magnesium tetraboride [Pnma, No. 62] | DFT (r2SCAN) | dω/dP of the highest-frequency phonon: 8.7 cm-1/GPa | Grueneisen coefficient of the highest-lying vibrational mode: 1.25 | lowest mode gamma of vibrations at 50 cm-1 or higher: 0.31 | bulk modulus B: 162 GPa
Y3ScO6 [R-3] | DFT (r2SCAN) | dω/dP of the highest-frequency phonon: 5.2 cm-1/GPa | Grueneisen coefficient of the highest-lying vibrational mode: 1.26 | lowest mode gamma of vibrations at 50 cm-1 or higher: -0.5 | bulk modulus B: 156 GPa
HfCoP [Pnma, No. 62] | DFT (r2SCAN) | dω/dP of the highest-frequency phonon: 2.8 cm-1/GPa | Grueneisen coefficient of the highest-lying vibrational mode: 1.51 | lowest mode gamma of vibrations at 50 cm-1 or higher: 1.5 | bulk modulus B: 219 GPa
ilmenite-type magnesium metagermanate | DFT (r2SCAN) | dω/dP of the highest-frequency phonon: 4.4 cm-1/GPa | Grueneisen coefficient of the highest-lying vibrational mode: 1.15 | lowest mode gamma of vibrations at 50 cm-1 or higher: 0.74 | bulk modulus B: 186 GPa; vs lab value: bulk modulus = 187 GPa (ilmenite structure, isothermal, pressure derivative assumed 4, static compression)
Zr3V3C [Fd-3m, No. 227] | DFT (r2SCAN) | dω/dP of the highest-frequency phonon: 7.3 cm-1/GPa | Grueneisen coefficient of the highest-lying vibrational mode: 1.36 | bulk modulus B: 103 GPa
Sr4Cr3O10 [I4/mmm] | r2SCAN+U | dω/dP of the highest-frequency phonon: 4.0 cm-1/GPa | Grueneisen coefficient of the highest-lying vibrational mode: 1.01 | lowest mode gamma of vibrations at 50 cm-1 or higher: 0.68 | bulk modulus B: 158 GPa
rock-salt mercury telluride | r2SCAN+rVV10 | dω/dP of the highest-frequency phonon: 5.4 cm-1/GPa | Grueneisen coefficient of the highest-lying vibrational mode: 3.60 | lowest mode gamma of vibrations at 50 cm-1 or higher: 3.6 | bulk modulus B: 58 GPa; vs lab value: HgTe (F-43m): bulk modulus = 42.3 GPa
BaNi12B6 [R-3m, No. 166] | DFT (r2SCAN) | dω/dP of the highest-frequency phonon: 2.3 cm-1/GPa | Grueneisen coefficient of the highest-lying vibrational mode: 0.67 | lowest mode gamma of vibrations at 50 cm-1 or higher: 0.2 | bulk modulus B: 173 GPa